{"compound": "SnHfO4", "space_group": "P-42_1m, #113", "system": "uniaxially strained by -1.5% along [110]", "method": "SevenNet-0 (machine-learned potential)", "volume [Å³ per atom]": 12.6}
{"compound": "CdHgSTe", "space_group": "Pmm2, #25", "system": "-1% biaxial strain parallel to (001)", "method": "PBE+D4", "volume [Å³ per atom]": 30.1}
{"compound": "MnP-type tungsten phosphide", "method": "PET-MAD-S 1.6 (machine-learned potential)", "volume [Å³ per atom]": 14.5, "experiment": "volume = 14.39 Å³/atom (diffraction)"}
{"compound": "GeSi2", "space_group": "P-3m1", "system": "-2.4% uniaxial strain along [1-100]", "method": "GFN1-xTB (tight binding)", "volume [Å³ per atom]": 22.5}
{"compound": "SrYFe2O5", "space_group": "I4/mmm, #139", "method": "PBE+U", "volume [Å³ per atom]": 13.1}
{"compound": "In3Al3N4P2", "space_group": "P3m1, #156", "system": "at p = 9 GPa", "method": "r2SCAN meta-GGA", "volume [Å³ per atom]": 15.0}
{"compound": "HfZr2N3", "space_group": "P-3m1, #164", "method": "PET-MAD-S 1.6 (machine-learned potential)", "volume [Å³ per atom]": 12.0}
{"compound": "TiWAl2Co2", "space_group": "Imm2", "method": "DFT (PBE)", "volume [Å³ per atom]": 13.3}
{"compound": "Zr2V3Fe", "space_group": "R-3m, #166", "method": "MACE-MPA-0 (machine-learned potential)", "volume [Å³ per atom]": 16.0}
{"compound": "MnFeAs", "space_group": "P4/nmm, #129", "system": "uniaxially strained by +3% along [110]", "method": "DFT (PBE)", "volume [Å³ per atom]": 13.8, "experiment": "unstrained MnFeAs (P4/nmm): volume = 14.00 Å³/atom (diffraction)"}
{"compound": "rutile ZnF2", "space_group": "P42/mnm", "method": "PBE+D4", "volume [Å³ per atom]": 12.1, "experiment": "volume = 11.56 Å³/atom (diffraction)"}
{"compound": "Mn4GaAlC2", "space_group": "P-6m2, #187", "method": "DFT (PBEsol)", "volume [Å³ per atom]": 10.7}
{"compound": "HfTaSi4", "space_group": "Pmma, #51", "method": "DFT-LDA", "volume [Å³ per atom]": 15.1}
{"compound": "BaCaHf2O6", "space_group": "P4/mmm, #123", "method": "DFT (PBEsol)", "volume [Å³ per atom]": 13.9}
{"compound": "LiInSn2O6", "space_group": "R3", "method": "SevenNet-0 (machine-learned potential)", "volume [Å³ per atom]": 12.4}
{"compound": "2H-gallium(III) phosphide", "method": "rVV10", "volume [Å³ per atom]": 21.1, "experiment": "GaP (F-43m): volume = 20.24 Å³/atom (diffraction)"}